{"formula": "Li6SbAsO8", "sg": "#3", "case": "neutral missing Li atom (v_Li) (site 3 of 6), supercell size: 32 atoms, reference: pure elements", "xc": "SevenNet-l3i5 (machine-learned potential)", "energy of formation [eV]": 4.08}
{"formula": "LiCuSn2", "sg": "P-3m1", "case": "(11-20) surface, 8.5 Å film", "xc": "GGA-PBE", "E_vac − EF [eV]": 4.05}
{"formula": "2H-MoSe2", "experiment": "band gap = 1.1 eV (n-type)", "xc": "DFT-LDA", "calculated largest gap near EF [eV]": 0.817, "calculated highest occupied to lowest unoccupied eigenvalue gap [eV]": 0.817}
{"formula": "MoWS2Se2", "sg": "#156", "experiment": "MoWS2Se2 (alloy, P63/mmc): optical gap = 1.74 eV (nanostructure, UV-Vis absorbance)", "xc": "DFT-LDA", "calculated largest gap near EF [eV]": 0.579, "calculated highest occupied to lowest unoccupied eigenvalue gap [eV]": 0.579}
{"formula": "NbTaLiNaO6", "sg": "#146", "xc": "GGA-PBE", "average volume per atom [Å³/atom]": 11.8}
{"formula": "Na3AlGeSe", "sg": "Ima2", "case": "(010) surface, 6.9 Å film", "xc": "GGA-PBEsol", "electron affinity χ [eV]": 2.11}
{"formula": "ZrHfGe2S2", "sg": "#99", "case": "Br substituting for S (Br_S) (next to 4 Hf and 1 Zr), sublattice concentration 1/8", "xc": "GGA-PBE", "energy of substitution [eV]": 1.76}
{"formula": "CrAuO2 (11-20)", "sg": "#166", "case": "4.6 Å thin film", "xc": "GGA-PBE", "mean nearest-neighbour distance [Å]": 1.969, "film thickness measured between the outermost atomic centers [Å]": 2.951, "closest atom–atom distance [Å]": 1.908}
{"formula": "GeBiSbTe4", "sg": "#160", "experiment": "GeBiSbTe4 (trigonal, R-3m): band gap = 0.2 eV", "xc": "HSE", "calculated lowest direct band-gap energy E_dir [eV]": 0.667}
{"formula": "ZrTi2CN2 (11-20)", "sg": "#156", "case": "9.3 Å thin film", "xc": "r²SCAN", "remark": "doubtful: it includes the strain energy of another functional's geometry", "surface energy [J m⁻²]": 2.98}
{"formula": "MoZrN2", "sg": "#187", "xc": "GGA-PBEsol", "lowest zone-center optical phonon frequency (negative if imaginary) [cm^-1]": 134.4}
{"formula": "WNbSe2Te2", "sg": "#156", "case": "Cl substituting for Te (Cl_Te) (site 1 of 4), sublattice concentration 1/12", "xc": "PBE+D3(BJ)", "lattice constant a [Å]": 3.420, "c-axis lattice parameter [Å]": 26.18, "⟨d⟩ from the doped site to its 3 NNs [Å]": 2.490, "change in cell volume per atom [%]": -1.324}
{"formula": "Al4CuRu (11-20)", "sg": "#166", "case": "6.1 Å thin film", "xc": "GGA-PBE", "DOS within ~0.2 eV of EF [states/eV per atom]": 0.632}
{"formula": "WP (110)", "sg": "#109", "case": "3.4 Å thin film", "xc": "GGA-PBEsol", "E_vac − EF [eV]": 4.58}
{"formula": "wurtzite InN (10-10)", "sg": "#186", "case": "9.2 Å thin film", "xc": "DFT-LDA", "remark": "doubtful: it includes the strain energy of another functional's geometry", "surface energy [J m⁻²]": 1.47}
{"formula": "Bi4SeTe5", "sg": "#10", "case": "freestanding sheet, 1-layer slab", "xc": "PBE+D3(BJ)", "electron affinity χ [eV]": 4.43}
{"formula": "TiHfC (100)", "sg": "#65", "case": "10.6 Å thin film", "xc": "GGA-PBE", "mean nearest-neighbour distance [Å]": 2.162, "film thickness measured between the outermost atomic centers [Å]": 9.654, "closest atom–atom distance [Å]": 2.056}
{"formula": "costibite CoSbS", "experiment": "volume = 17.15 Å³/atom (diffraction)", "xc": "PET-OMat-S (machine-learned potential)", "average volume per atom [Å³/atom]": 17.2}
{"formula": "MgZnO2", "sg": "P3m1", "case": "(11-20) surface, 9.8 Å film", "experiment": "MgZnO2 (alloy, P63mc): band gap = 4.5 eV (film)", "xc": "SCAN", "calculated bandgap [eV]": 2.53}
{"formula": "chalcopyrite GaCuSe2 (110)", "case": "4.0 Å thin film", "xc": "DFT-LDA", "remark": "doubtful: it includes the strain energy of another functional's geometry", "surface energy [J m⁻²]": 0.51}
{"formula": "Bi2Sb2SeTe5", "case": "I substituting for Te (next to 1 Bi and 2 Sb) in a sheet, 10% I", "xc": "DFT-LDA", "remark": "doubtful", "E_vac − EF [eV]": 4.31}
{"formula": "InBi2SbS2Te4", "case": "Mg substituting for Bi (Mg_Bi) (site 2 of 2) in a sheet, sublattice concentration 1/4", "xc": "r²SCAN", "remark": "doubtful", "net magnetic moment of the simulation cell (spin only) [μ_B]": 1}
{"formula": "C15 Al2Sc", "sg": "#227", "experiment": "formation enthalpy = -141.6 kJ/mol (reaction calorimetry)", "xc": "r²SCAN", "E_form [eV/atom]": -0.55}
{"formula": "InAl2N2As", "sg": "P3m1", "case": "(11-20) surface, 7.0 Å film", "xc": "SevenNet-l3i5 (machine-learned potential)", "surface energy [J m⁻²]": 0.47}
{"formula": "Al2NiPt (100)", "sg": "#4", "case": "9.5 Å thin film", "xc": "GGA-PBEsol", "surface energy [J m⁻²]": 1.79}
{"formula": "Ni3Co2 (001)", "sg": "#71", "case": "6.1 Å thin film", "xc": "DFT-LDA", "E_vac − EF [eV]": 4.26}
{"formula": "VHfN2", "sg": "#187", "case": "neutral missing vanadium atom (Va_V), 32-atom simulation cell", "xc": "GGA-PBEsol", "DOS within ~0.4 eV of EF [states/eV per atom]": 0.564, "spin polarization near the Fermi level [%]": 4.55, "net magnetic moment of the simulation cell (spin only) [μ_B]": 1.435, "largest atomic spin magnetic moment [μ_B]": 0.380}
{"formula": "HfZr2TiO8", "sg": "I-4", "case": "neutral O vacancy (3-fold site), 24-atom cell, from the pure elements", "xc": "r²SCAN", "energy of formation [eV]": 6.30}
{"formula": "Cu", "case": "thin (110)-oriented layer, ~10 Å thick, outermost Cu replaced by Fe", "xc": "GGA-PBE", "remark": "doubtful", "DOS within ~0.2 eV of EF [states/eV per atom]": 0.642}
{"formula": "B1 ZrN (110)", "case": "6.4 Å thin film", "xc": "GGA-PBE", "remark": "doubtful: it includes the strain energy of another functional's geometry", "surface energy [J m⁻²]": 2.69}
{"formula": "PbSb2O6-type SrSb2O6", "sg": "#162", "experiment": "band gap = 5.0 eV (powder, optical)", "xc": "GGA-PBEsol", "calculated bandgap [eV]": 2.91}
{"formula": "wurtzite BeTe", "case": "neutral native Be interstitial (Be_i), 48-atom simulation cell", "experiment": "undoped BeTe (F-43m): band gap = 2.8 eV", "xc": "AM05", "calculated largest gap near EF [eV]": 0.958, "calculated highest occupied to lowest unoccupied eigenvalue gap [eV]": 0.755}